DFT results

At the GGA-PBEsol level, NiNa₂Cl₄ (I4₁/amd) shows a ΔE_f of -1.20 eV atom⁻¹.

According to PET-OMat-S+D3(BJ) (machine-learned potential), 1T-HfSe₂ (P = 1 GPa) has an atomic volume of 23.7 Å³/atom.

According to HSE06, PdCs₂Cl₄ (P4/mmm) has a calculated E_g (direct) of 3.189 eV.

At the HSE06@PBE level, Zn₂CdO₃ (I-4m2) ((001) plane strained biaxially by +1.5%) shows a calculated E_gap of 1.75 eV.

When RuSb2 (Pnnm) is measured, a = 5.951, b = 6.674, c = 3.179 Å (diffraction, on the paper's own axes) and the density is 9.18 g/cm³ (loellingite, 298 K). According to GGA-PBEsol, marcasite-type RuSb₂ has an a of 5.957 Å, a b-axis lattice constant of 6.663 Å, a lattice constant c of 3.174 Å, a theoretical density of 9.084 g/cc and an average nearest-neighbor distance of 2.615 Å.

At the r²SCAN level, CaNiV2O7 (Pmmn) shows a calculated E_g sampled on the k-grid (possibly larger than the full-zone gap, set to 0 when less than 0.1 eV) of 0.00 eV.

According to GGA-PBE, SnMg₄SiO₈ (F-43m) has a calculated E_gap of 2.98 eV.

At the GGA-PBE level, Ga₄NiFeLa₂ (Amm2) ((001) plane strained biaxially by +3.6%, remaining dimensions unchanged) shows a magnetic moment of 0.28 μB/atom.

At the GGA-PBEsol level, Sc₄ZnMgO₈ (F-43m) shows a ΔE_f of -3.19 eV atom⁻¹.

As measured, LiBr (NaCl structure, Fm-3m) has a Debye temperature of 249 K (298 K, from elastic constants). As measured, LiBr (rock salt, Fm-3m) has a transverse speed of sound of 2.083 km/s (295 K, Hill average of single-crystal elastic constants, ultrasonic pulse). According to GGA-PBEsol, zinc-blende LiBr has a S-wave velocity of the polycrystalline material of 1.446 km/s and a Debye temperature from elastic constants of 167.1 K.

According to GGA-PBE, GaAlSb2 (C2/m) (-2% biaxial strain in the (001) plane) (remark: doubtful: the k-mesh, or the interpolation on it, may be too coarse) has a DOS within ~0.2 eV of E_F of 0.352 states/eV per atom and an average band velocity magnitude at E_F of 9.649 10⁵ m/s.

At the GGA-PBE level, PbSnSi₄Ge₆ (Pm) shows a DOS within ~0.4 eV of E_F of 0.059 states/eV per atom.

According to PBEsol+D3(BJ), a 2D form of MoSTe (uniaxial strain ε_xx = +2%, x ∥ shortest lattice vector) (remark: doubtful) has an E_vac − E_VBM of 5.93 eV.

At the GGA-PBE level, ZnCd₃Te₄ (P3m1) shows a c13 of 23.08 GPa, a c33 of 69.55 GPa and a c44 of 12.46 GPa.

According to PET-OMAD-S (machine-learned potential), PtSn₂ZrTe₈ (C2/m) has a frequency of the lowest Γ-point optical mode (negative values denote imaginary frequencies) of -76.57 cm^-1.

At the GGA-PBE level, LuYLa₂O₆ (P3m1) ((0001) plane strained biaxially by -0.75%) (remark: doubtful) shows a directionally averaged hole effective mass (harmonic mean) of 1.270 m0.

At the PET-OMAD-S (machine-learned potential) level, Hf₂Si₂PI (P4mm) shows an atomic volume of 19.6 Å³/atom.

At the PET-OMat-S (machine-learned potential) level, VKH₃ (Pm-3m) shows an arithmetic mean of the Voigt and Reuss shear moduli of 33.78 GPa, a VRH-averaged elastic modulus E of 81.95 GPa, an isotropic Poisson ratio (VRH) of 0.213, a polycrystalline longitudinal sound velocity of 6.015 km/s, a S-wave velocity of the polycrystalline material of 3.633 km/s and a Debye temperature from elastic constants of 521.2 K.

At the GGA-PBEsol level, Co3RuSi4 (R3) shows a magnetic moment of 0.10 μB/atom.

Measurements on PbF2 (Fm-3m) find a volume of 17.38 Å³/atom (diffraction). According to MACE-MPA-0 (machine-learned potential), cubic PbF₂ has an atomic volume of 18.1 Å³/atom.

According to GGA-PBEsol, MgCdSSe (P3m1) (+1.2% uniaxial strain along [11-20]) has a static relative permittivity of 8.4.

According to r²SCAN+D3(BJ), Al₃AgNa₂O₆ (C2/m) (C2/m atomic arrangement with 67% mixed pairs) has an atomic volume of 9.7 Å³/atom.

According to LDA, ZnCdSSe (P3m1) (+2.4% [0001] uniaxial strain) has a frequency of the lowest Γ-point optical mode (negative values denote imaginary frequencies) of 47.23 cm^-1.

At the PBE+D3(BJ) level, WNbS₂Se₂ (P-6m2) ((0001) plane strained biaxially by +1%) shows a relative change in the (0001) interplanar spacing of -0.312 %.

According to GGA-PBEsol, B₂NP (R3m) has an atomic volume of 8.7 Å³/atom.

According to GGA-PBE, Cd₂Rb₂Cl₃I₃ (P-4m2) has a conduction-band effective mass of 0.17 m0.

In experiments on unstrained SiO2 (P42/mnm), the optical gap is 8.75 eV (single crystal, 290 K, optical absorption threshold). At the HSE06@PBE level, high quartz (SiO₂) ((11-20) plane strained biaxially by -0.8%) shows a calculated E_g (direct) of 7.621 eV.

At the HSE06@PBE level, PbZrBa₂O₆ (P4/mmm) ((001) plane strained biaxially by +2.4%, remaining dimensions unchanged) shows a calculated E_g (direct) of 1.973 eV.

At the r²SCAN level, NbCoAl2 (P4/mmm) (no spin) shows a DOS within ~0.4 eV of E_F of 0.745 states/eV per atom.

According to SevenNet-0 (machine-learned potential), ZnCdMg₄O₆ (P-3m1) (-2% [11-20] uniaxial strain) has an elastic strain energy of 2.562 meV/atom and a uniaxial stress (tension positive) of -4.002 GPa.

According to GGA-PBEsol, CrTaN₂ (P3m1) has a ΔE_f of -0.72 eV atom⁻¹.

According to PBE+D3(BJ), GaInSeTe (P-6m2) (+3.6% [11-20] uniaxial strain) has a lattice constant c of 16.53 Å, a theoretical density of 5.397 g/cc, an average nearest-neighbor distance of 2.647 Å, a shortest Se–neighbor distance in the first coordination shell of 2.549 Å, a longest Se–neighbour distance in the first coordination sphere of 2.592 Å and an average transverse strain of -0.916 %.